Simulation summary

Compound & Space group & Case & measured & Method & Remark & Result \\
\hline
trigonal Al$_{4}$Ga$_{2}$PAs$_{5}$ & P3m1, no. 156 & +1.2% shear strain between [0001] and [1-100] & - & GFN1-xTB (tight binding) & - & ΔE vs. the undeformed cell 0.244 meV atom⁻¹; tangential stress 0.292 GPa \\
Fe2PtNi & Pmmm & on the lattice of Fe2PtPd & - & DFT-PBEsol & - & DOS near E$_{F}$ (about ±0.2 eV) 0.703 states/eV per atom; mean carrier speed at the Fermi energy 4.006 10⁵ m/s; degree of spin polarisation around E$_{F}$ -53.06 %; largest atomic spin magnetic moment 2.829 Bohr magnetons \\
Y2Sc2GaN5 & R3m & -3% biaxial strain in the (0001) plane, other dimensions held & - & DFT-PBEsol & doubtful: the gap is so narrow that the bands may be inverted & harmonic average of the effective mass of holes over crystal directions 0.735 m₀ \\
triclinic SnMg$_{4}$GeSi$_{2}$O$_{12}$ & P1, no. 1 & -1% biaxial strain in the (100) plane & - & DFT (LDA) & - & conduction-band effective mass 0.46 m₀ \\
hexagonal GaInO$_{3}$ & - & -3% biaxial strain in the (11-20) plane & - & GLLB-SC & - & conduction-band effective mass 0.28 m₀ \\
rhombohedral GaIn$_{2}$ScO$_{6}$ & R3, no. 146 & - & - & DFT-PBEsol & - & atomic volume 11.7 Å3/atom \\
hexagonal BiScO$_{3}$ & P6$_{3}$/mmc, no. 194 & - & - & GLLB-SC & - & computed E$_{g}$ 3.33 eV \\
rhombohedral AlInSc$_{2}$N$_{4}$ & R$\bar{3}$m, no. 166 & - & - & DFT-PBE & doubtful: it includes the strain energy of another functional's geometry & E$_{form}$ -1.08 eV atom⁻¹ \\
monoclinic Sn$_{2}$GeSi$_{5}$ & Cm, no. 8 & -2% uniaxial strain along [100] & - & DFT-PBE & - & computed E$_{g}$ 0.00 eV \\
monoclinic S & C2/m, no. 12 & at 4.5 GPa & - & LAK & doubtful & DOS near E$_{F}$ (about ±0.2 eV) 0.123 states/eV per atom \\
monoclinic Ni$_{2}$PtCoSi$_{4}$ & Pm, no. 6 & - & - & DFT-PBE & - & cell length a 5.254 Å; b lattice parameter 3.378 Å; lattice constant c 11.64 Å; mass density 7.781 g/cm3; average distance from each atom to its closest neighbor 2.306 Å; interaxial angle β in the conventional cell 90.14 ° \\
TmAg2B2C & I4/mmm & - & - & DFT-PBE & - & DOS near E$_{F}$ (about ±0.2 eV) 1.349 states/eV per atom; degree of spin polarisation around E$_{F}$ -83.98 %; largest atomic spin magnetic moment 1.337 Bohr magnetons \\
tetragonal NiAl$_{5}$Ta$_{2}$Ti$_{2}$ & P4mm, no. 99 & - & - & DFT-PBEsol & - & DOS near E$_{F}$ (about ±0.2 eV) 0.597 states/eV per atom \\
orthorhombic In & Cmce, no. 64 & - & - & r²SCAN+rVV10 & - & DOS near E$_{F}$ (about ±0.4 eV) 0.258 states/eV per atom \\
rhombohedral In$_{5}$Cl$_{9}$ & R$\bar{3}$c, no. 167 & -2.4% biaxial strain in the (0001) plane & - & DFT-PBEsol & doubtful: the k-points may have missed a band edge, or a crossing of bands & conduction-band effective mass 0.73 m₀ \\
W & Im-3m & - & volume 15.85 Å³/atom (298 K, diffraction) & DFT-PBEsol & - & atomic volume 15.7 Å3/atom \\
GeSi7C8 & Cm & on the lattice of SnSi7C8 & - & DFT-PBEsol & - & harmonic average of the effective mass of holes over crystal directions 0.674 m₀ \\
tetragonal ZrS$_{2}$ & P4$_{2}$/nmc, no. 137 & - & - & GFN1-xTB (tight binding) & - & atomic volume 21.0 Å3/atom \\
trigonal PdCs$_{2}$C$_{2}$ & P$\bar{3}$m1, no. 164 & - & - & GW (G0W0 from LDA) & - & computed E$_{g}$ 2.35 eV \\
cubic Pb$_{3}$Y & Pm$\bar{3}$m, no. 221 & - & - & PW91 & doubtful & mean carrier speed at the Fermi energy 6.228 10⁵ m/s \\
monoclinic Al$_{9}$Pt$_{2}$ & P2$_{1}$/c, no. 14 & +1.5% biaxial strain in the (001) plane & - & PET-OMat-S (machine-learned potential) & - & atomic volume 17.0 Å3/atom \\
rhombohedral NbTi$_{7}$C$_{4}$ & R3m, no. 160 & -1.2% biaxial strain in the (10-10) plane & - & GFN1-xTB (tight binding) & - & ΔE vs. the undeformed cell 3.207 meV atom⁻¹; mean in-plane normal stress in the tension-positive convention -4.219 GPa \\
trigonal ScGeBi$_{3}$Te$_{7}$ & P3m1, no. 156 & - & - & rev-vdW-DF2 & - & harmonic average of the effective mass of holes over crystal directions 0.175 m₀ \\
trigonal Ga$_{5}$SbAs$_{6}$ & P3m1, no. 156 & on the lattice of Ga5AlAs6 & - & DFT-PBEsol & - & DOS near E$_{F}$ (about ±0.4 eV) 0.255 states/eV per atom \\